Simulation summary

[r2SCAN+U] II-Ni4Nb2O9, point defect V_Ni⁰, Ni-rich: ΔE_f = 3.87 eV
[r2SCAN] CsAg2I3 (Cmcm, #63): cell volume per atom = 37.8 Å³ per atom [measured: CsAg2I3 (Pnma): volume = 39.52 Å³/atom (diffraction)]
[r2SCANh] NiAl6TiO12 (R-3, #148) (remark: the magnetic order is undecided): magnetic moment = 0.00 μ_B/atom
[r2SCAN] Ca9Ru2O9 (I4/mmm), (114) surface: surface energy per unit area = 0.93 J/m²
[r2SCAN] Mo2AuN (P-3m1, #164): magnetic moment = 0.00 μ_B/atom
[r2SCAN] Ta36InSi17C18(10-11) slab (P-6m2, #187): surface energy per unit area = 2.29 J/m²
[r2SCAN+rVV10] Na4Ag2VCl8 (I4/mmm) (remark: the magnetic order is undecided): magnetic moment = 0.00 μ_B/atom
[r2SCAN] K2Pt8P (Amm2), (010) surface: surface energy per unit area = 1.11 J/m²
[r2SCAN] CoNiSn3 (P3m1, #156): E_form = 0.12 eV/atom
[HSE06] GaV4Te4Se4 (F-43m, #216): calculated band gap = 0.73 eV
[r2SCAN+rVV10] β-thorium disilicide(10-11) slab: surface energy per unit area = 1.18 J/m²
[RPA, on RPBE's structures] Pt3Ga2Si4 (I4/mmm), (001) surface: RPA adsorption energy of H = 0.07 eV, E_ads^RPA(CO) = -0.77 eV, RPA adsorption energy of H relative to that of CO = 0.84 eV
[r2SCAN] rhodium monogermanide (RhGe) (P2_1/c, #14): E_form = -0.46 eV/atom [measured: RhGe (Pnma): formation enthalpy = -113.8 kJ/mol (direct synthesis calorimetry)]
[r2SCAN] Al3W8N16 (R-3m, #166): magnetic moment = 0.00 μ_B/atom
[r2SCAN] Ru3OsGeSi3(210) slab (P2_1, #4) (remark: may be polar): surface energy per unit area = 2.22 J/m²
[r2SCAN] Ti2PtB3 (P-3m1, #164): E_form = -0.99 eV/atom
[r2SCAN] SrTaO3 (Pnma, #62): magnetic moment = 0.00 μ_B/atom
[r2SCAN+rVV10] BaIr2B2(001) slab (I4/mmm, #139): vacuum work function = 2.27 eV
[HSE06] Li2CuAlSiS5 (P1, #1): cell volume per atom = 19.0 Å³ per atom
[HSE06] niobium oxide phosphate (NbO(PO4)) (P2_1/c, #14): calculated band gap = 4.07 eV
[r2SCAN+rVV10] CeBiOS2 (P4/nmm): E_form = -1.95 eV/atom
[HSEsol] TiNbO3(PO4) (Pc): calculated band gap = 3.79 eV
[r2SCAN] Mg2Pt2Ru3IrO16 (Imm2, #44): highest magnetic moment on any atom = 1.32 μ_B, magnetisation μ_0M = 0.00 T
[r2SCAN] Ni7O8 (Fm-3m), (210) surface (remark: may be polar): surface energy per unit area = 1.68 J/m²